Zn<sub>2</sub>AgAl in F-43m, #216 was studied in PET-MAD-S 1.6 (machine-learned potential) (remark: doubtful: the cell is unstable against strain in DFT), where its elastic constant C<sub>11</sub> equals 56.77 GPa, its elastic constant C<sub>12</sub> equals 99.07 GPa and its elastic constant C<sub>44</sub> equals 18.60 GPa.
Within WC, RbAgI<sub>2</sub> in P-3m1, #164 is found to have a V/N of 36 A^3/atom.
Within DFT-LDA, InSbSe3 in R3m (on the lattice of BiSbSe3) (remark: without LO-TO splitting) is found to have a highest Γ-point phonon frequency of 197 cm⁻¹.
Within DFT (PBE), InAl2N3 in Cm (+0.8% biaxial strain in the (100) plane) is found to have a V/N of 12 A^3/atom.
Sb<sub>2</sub>WO<sub>6</sub> in Aea2, #41 ((010) plane strained biaxially by -2%) was studied in r2SCAN meta-GGA, where its hole effective mass (harmonic mean over directions) equals 1.128 mₑ.
Mg<sub>3</sub>CdZn<sub>2</sub>O<sub>6</sub> in P3m1, #156 was studied in r2SCAN meta-GGA, where its hole effective mass (harmonic mean over directions) equals 1.276 mₑ.
In the lab, HgTe (F-43m) shows a volume of 34.01 Å³/atom (diffraction). Within WC, zinc-blende HgTe is found to have a V/N of 35 A^3/atom.
Within RPBE, Mg<sub>2</sub>PBr in R3m, #160 (remark: doubtful) is found to have a hole effective mass (harmonic mean over directions) of 0.449 mₑ.
Y<sub>3</sub>Ga<sub>2</sub>AlN<sub>6</sub> in Cm, #8 was studied in DFT (PBEsol), where its density ρ equals 5.065 g/cm³, its ⟨d<sub>NN</sub>⟩ equals 2.009 angstrom, its unit cell dimension a equals 12.31 angstrom, its unit-cell edge length b equals 3.471 angstrom, its c equals 8.060 angstrom and its cell angle beta (conventional cell) equals 100.1 degrees.
CrVS<sub>4</sub> in P2/m, #10 ((001) plane strained biaxially by -3%) was studied in PBE+D3(BJ), where its maximum local spin moment equals 1.517 Bohr magnetons and its average in-plane stress (tensile positive) equals -4.966 GPa.
Within DFT (PBEsol), BaSrTi<sub>2</sub>O<sub>6</sub> in P4/mmm, #123 ((100)-plane biaxial strain: +1.5%, cell clamped out of plane) is found to have an effective mass of electrons of 0.58 mₑ.
Within PET-OMat-S (machine-learned potential), CoNiPAs in Pmm2, #25 is found to have a ΔE<sub>f</sub> of -0.3 eV atom⁻¹.
NaCuBr2 in R-3m was studied in r2SCAN+rVV10, where its effective mass of electrons equals 0.27 mₑ.
An ultrathin sheet of InS (uniaxial ε = -1.2% along the shortest lattice translation) was studied in AM05, where its theoretical E<sub>g</sub>^dir equals 2.068 eV.
In experiments on Si3N4 (P63), the formation enthalpy is -828 kJ/mol (powder, 298.15 K, fluorine combustion calorimetry). willemite-II Si3N4 in I-43d was studied in revPBE+D3(BJ) (remark: doubtful: it includes the strain energy of another functional's geometry), where its ΔE<sub>f</sub> equals -1.1 eV atom⁻¹.
InPb<sub>4</sub>Te<sub>5</sub> in I4/mmm, #139 (under uniaxial strain of -3% in the [100] direction) was studied in DFT (PBE), where its theoretical energy gap equals 0.0 eV.
HgZnS<sub>2</sub> in P3m1, #156 ((11-20) plane strained biaxially by +1%) was studied in r2SCAN meta-GGA, where its ε<sub>⊥</sub> (normal to the (11-20) plane) equals -1.091 %.
Within DFT (PBEsol), LiAgP<sub>2</sub>S<sub>6</sub> in C2, #5 ((010) plane strained biaxially by -1%) is found to have an effective mass of electrons of 1.81 mₑ.
Pt3Si7 in Im-3m was studied in SevenNet-0 (machine-learned potential) (remark: without LO-TO splitting), where its highest Γ-point phonon frequency equals 408 cm⁻¹.
LaCd<sub>4</sub> in I4/mmm, #139 (applied [100]–[001] shear of +5.4%) was studied in r2SCAN meta-GGA, where its ⟨d<sub>NN</sub>⟩ equals 2.915 angstrom, its minimum first-shell coordination distance d<sub>min</sub> of Cd equals 2.737 angstrom and its maximum first-shell bond length around cadmium equals 3.292 angstrom.
Pb<sub>2</sub>MgS<sub>2</sub>Se in P3m1, #156 was studied in DFT (PBEsol), where its density ρ equals 6.745 g/cm³, its ⟨d<sub>NN</sub>⟩ equals 2.814 angstrom, its unit cell dimension a equals 4.049 angstrom, its c equals 10.09 angstrom and its average of the 6 shortest interatomic distances from the Mg site equals 2.730 angstrom.
Ti<sub>2</sub>SeS in Imm2, #44 ((100) plane strained biaxially by -0.75%) was studied in DFT (PBE), where its V/N equals 16 A^3/atom.
Al<sub>4</sub>PAs<sub>2</sub>Sb in Pmm2, #25 was studied in DFT (PBEsol), where its V/N equals 24 A^3/atom.
Zn<sub>5</sub>S<sub>3</sub>Se<sub>2</sub> in Cm, #8 was studied in DFT (PBEsol), where its effective mass of electrons equals 0.14 mₑ.
Within DFT (PBE), SrZnOS in R3m (at 4 GPa) is found to have a unit cell dimension a of 3.720 angstrom, a c of 17.21 angstrom, a density ρ of 4.858 g/cm³, a ⟨d<sub>NN</sub>⟩ of 2.382 angstrom and an average of the 6 shortest interatomic distances from the Zn site of 2.496 angstrom.
Within PET-OMat-S (machine-learned potential), YbZrWO<sub>6</sub> in P4mm, #99 is found to have a lowest ω<sub>opt</sub>(Γ) (< 0 if imaginary) of -99.24 cm⁻¹.
Within DFT-LDA, Li<sub>2</sub>FeNi<sub>3</sub>O<sub>8</sub> in R-3m, #166 ((0001) plane strained biaxially by +1.5%) is found to have a V/N of 9 A^3/atom.
Within TPSS, Hg2CrO4 in I4/mmm (remark: doubtful: it includes the strain energy of another functional's geometry) is found to have a ΔE<sub>f</sub> of -0.8 eV atom⁻¹.
Fe<sub>15</sub>Co in Pm-3m, #221 was studied in r2SCAN meta-GGA, where its density of states within about 0.4 eV of the Fermi energy equals 0.629 states/eV per atom, its near-E<sub>F</sub> spin polarization equals -42.23 % and its maximum local spin moment equals 2.617 Bohr magnetons.
Bi<sub>2</sub>Sb<sub>2</sub>STe<sub>5</sub> in C2/m, #12 was studied in PBE+D3(BJ), where its unit cell dimension a equals 20.06 angstrom, its unit-cell edge length b equals 4.263 angstrom, its c equals 7.368 angstrom, its density ρ equals 7.065 g/cm³, its ⟨d<sub>NN</sub>⟩ equals 3.011 angstrom and its cell angle beta (conventional cell) equals 96.66 degrees.
Within WC, HfTiSi<sub>2</sub> in P2<sub>1</sub>/m, #11 is found to have a density of states within about 0.2 eV of the Fermi energy of 0.280 states/eV per atom.
WNbS<sub>2</sub>Se<sub>2</sub> in P3m1, #156 was studied in PBE+D3(BJ), where its density of states within about 0.2 eV of the Fermi energy equals 0.464 states/eV per atom.